DFT results

At the AM05 level, ordered ScAs0.5Sb0.5 [R-3m] shows an electronic DOS in a window of about ±0.4 eV centered on the Fermi energy of 0.213 states/eV per atom.
According to HSE06 hybrid DFT, Mo2Sb3 [R-3c] has an electronic DOS in a window of about ±0.2 eV centered on the Fermi energy of 0.694 states/eV per atom.
According to vdW-DF3-opt1, In2IrMg4Ni [P-6m2] has an electronic DOS in a window of about ±0.2 eV centered on the Fermi energy of 0.538 states/eV per atom.
According to DFT-LDA, ordered Cd0.25Zn0.75Se [I-42m] has a cell volume per atom of 23 Å³ per atom.
At the SevenNet-0 (machine-learned potential) level, AlCu2Ga2NiTi3 [Amm2] shows a lowest zone-center optical phonon frequency (negative if imaginary) of 93.75 cm-1.
According to DFT-LDA, ordered Sn0.5Si2.5N4 [Pm] has a theoretical Eg of 3.1 eV.
According to r2SCAN meta-GGA, NiTe2 [Pa-3] has a crystallographic density Dx of 7.965 g/cm3, an average nearest-neighbour interatomic distance of 2.638 Å, a unit-cell parameter a of 6.397 Å and an average distance from the Ni site to its 6 nearest neighbors of 2.638 Å. In experiments on NiTe2 (Pa-3), a = 6.374 Å (pyrite, synthesized under high pressure). In experiments on NiTe2 (hexagonal, P-3m1), the density is 7.575 g/cm³ (300 K).
At the PBEsol+SOC level, DyLi2Pb [Fm-3m] (fixed DyPd2Pb cell) shows a theoretical Eg of 0.0 eV.
According to DFT (PBEsol), LuPd3 [Pm-3m] has a cell volume per atom of 16 Å³ per atom. As measured, LuPd3 (Pm-3m) has a volume of 16.35 Å³/atom (diffraction).
According to DSH, AlLiO2 [I-42d] has a theoretical minimum direct band gap of 9.264 eV.
According to BEEF-vdW, O6Ta2Zn [P42/mnm] (remark: without LO-TO splitting) has an ω_max(Γ) of 851 cm-1.
According to PET-OMat-S+D3(BJ) (machine-learned potential), CdS [P3m1] has a cell volume per atom of 25 Å³ per atom. Measurements on CdS (F-43m) find a volume of 24.81 Å³/atom (diffraction).
At the DFT-LDA level, HfS8TiWZr [P2/m] shows an electronic DOS in a window of about ±0.4 eV centered on the Fermi energy of 0.390 states/eV per atom.
At the r2SCAN meta-GGA level, Ba2O7Sn2Sr [I4/mmm] (at 5 gigapascals) shows an effective mass of electrons of 0.38 m₀.
According to WC, Co3Rh2 [Fmmm] has a theoretical Eg of 0.0 eV.
According to PET-OMat-S (machine-learned potential), Ge5Se7 [C2/m] (remark: doubtful: it relaxed to a cell whose proportions differ from the given one's by over 8%) has a ΔHf of -0.2 eV/atom.
At the r²SCAN+D3(BJ) level, C6Cl4O2 [P21/c] (under biaxial strain of +1.5% in the (001) plane) shows a mh* (harmonic average over directions) of 2.844 m₀.
According to OFR2, AuMn3N [P-4m2] (remark: doubtful: it includes the strain energy of another functional's geometry) has a ΔHf of -0.4 eV/atom.
At the GW (G0W0@r²SCAN) level, tausonite (O3SrTi) (under biaxial strain of -1.2% in the (111) plane) shows a theoretical minimum direct band gap of 3.807 eV. Experimentally, unstrained O3SrTi (cubic perovskite, Pm-3m) has a smallest direct gap of 3.77 eV (single crystal, 300 K, spectroscopic ellipsometry).
According to N12, Hg3Se2Te [P31m] has a cell volume per atom of 32 Å³ per atom.
According to r2SCAN meta-GGA, Ni4Pt3 [R3] has an electronic DOS in a window of about ±0.2 eV centered on the Fermi energy of 1.080 states/eV per atom, a spin polarization P close to the Fermi level of -72.37 % and a maximum local spin moment of 0.907 Bohr magnetons.
At the GLLB-SC level, I2KTl [R-3m] shows a mh* (harmonic average over directions) of 1.267 m₀.
At the r2SCAN meta-GGA level, Ce2Ir3PdSi4 [P-4m2] shows a theoretical Eg of 0.0 eV.
According to MACE-MPA-0 (machine-learned potential), Al8Fe4La [I4/mmm] (at 5 gigapascals) has a compression modulus of 130 GPa.
According to MACE-MPA-0 (machine-learned potential), CoMnNiV [Pmmm] has a lowest zone-center optical phonon frequency (negative if imaginary) of 158.1 cm-1.
At the r2SCAN meta-GGA level, Ag2Al4NiRh [Imm2] shows a crystallographic density Dx of 7.074 g/cm3, an average nearest-neighbour interatomic distance of 2.595 Å, a unit-cell parameter a of 6.090 Å, a b lattice parameter of 6.106 Å, a unit cell dimension c of 12.25 Å and an average distance from the Ag site to its first coordination shell of 2.756 Å.
At the PET-OMat-S (machine-learned potential) level, As5Ga6N [P3m1] shows a compression modulus of 63 GPa.
At the r²SCAN+D4 level, C6N4 [P-43m] (remark: doubtful: it includes the strain energy of another functional's geometry) shows an E − E(P21/c) of -298.5 meV per atom.
According to PBEsol+DMFT, LaCrCl2F4 [I4/mmm] (+2% biaxial strain in the (001) plane) has a largest local d moment surviving at long times in the paramagnet of 2.960 Bohr magnetons and a highest instantaneous on-site magnetic moment of the d electrons of 3.064 Bohr magnetons.
At the PET-OMAD-S (machine-learned potential) level, Ag2CdGeTe4 [I-42m] (ε_[100] = -4.5%, uniaxial) shows a ΔE vs. the undeformed cell of 4.939 meV per atom and a uniaxial stress σ (positive in tension) of -0.992 GPa.
According to MS-B86bl, Al6MgSc [P4/mmm] has a theoretical Eg of 0.0 eV.
According to LDA (VWN), Mn2PdIn [F-43m] has an electronic DOS in a window of about ±0.2 eV centered on the Fermi energy of 0.719 states/eV per atom, an average vF of 3.103 10⁵ m/s, a spin polarization P close to the Fermi level of -2.02 % and a maximum local spin moment of 3.478 Bohr magnetons.